How well do first-principles methods describe C3H6Cl6Si3 (P-1)?

Volume: calculated: rVV10 16.49 Å³/atom; r²SCAN+D3(BJ)-ATM 17.05 Å³/atom; HSE06+D3(BJ) 16.72 Å³/atom; r²SCAN+D3(BJ) 16.83 Å³/atom; PET-OMat-S+D3(BJ) (machine-learned potential) 16.8 Å³/atom | experiment: 17.37 Å³/atom (293 K, diffraction)